- moissanite-6H (silicon carbide), started as P63mc (form 2): DFT-PBEsol total energy with respect to the R3m structure -0.29 meV/atom
- LaOCl (P4/nmm): PBE+D3(BJ) (remark: doubtful) hole effective mass (harmonic mean over directions) 1.058 m_e
- TiMoS2Se2 (P3m1), -1% uniaxial strain along [1-100]: PBE+D3(BJ) (remark: doubtful) average DOS within approximately ±0.2 eV of the Fermi level 0.217 states/eV per atom
- Na6AsPO8 (P23): DFT-r2SCAN cell parameter a 5.957 Å, density ρ 2.921 g/cm3, mean nearest-neighbour distance 1.876 Å, shortest center-to-vertex distance in the As coordination polyhedron 1.702 Å, longest center-to-vertex distance in the As coordination polyhedron 1.702 Å
- Pd2MnNiO4 (C2/m): PET-OMat-S (machine-learned potential) lowest zone-centre optic mode frequency (negative when imaginary) 111.3 cm-1
- HgIn2As2Br2 (C2), +3.38% shear strain between [001] and [010]: HSE06@PBE theoretical E_gap 1.79 eV
- sodium niobate (R3m), +1.6% uniaxial strain along [0001], other dimensions held: DFT-PBEsol strain energy 1.907 meV/atom, tension-positive uniaxial stress 3.317 GPa
- SrMn2V2O8 (R-3): PBE+U volume per atom 13.2 Å³ per atom
- ZrSnO4 (Cmmm): DFT-PBE (remark: doubtful; without LO-TO splitting) highest optical phonon frequency at Γ 725 cm-1
- cesium calcium bromide (P6_3/mmc): DFT-PBEsol hole effective mass (harmonic mean over directions) 1.559 m_e
- delta-titanium hydride, -2.4% uniaxial strain along [111]: DFT-r2SCAN (remark: without LO-TO splitting) highest optical phonon frequency at Γ 1388 cm-1
- SnSi3C2Ge2 (Cm): DFT-PBEsol average DOS within approximately ±0.2 eV of the Fermi level 0.245 states/eV per atom
- Cs3Sr (Pm-3m), on the lattice of Rb3Sr: optB88-vdW C44 3.85 GPa, Poisson's ratio (Voigt–Reuss–Hill average) 0.268
- zinc oxide: DFT-PBEsol volume per atom 11.9 Å³ per atom; vs experiment: volume = 11.80 Å³/atom (diffraction)
- YPtCu4 (F-43m): DFT (LDA) average DOS within approximately ±0.2 eV of the Fermi level 0.589 states/eV per atom
- Hf3Zr3Ti2O16 (C2), -0.5% biaxial strain in the (010) plane: DFT-PBE volume per atom 11.1 Å³ per atom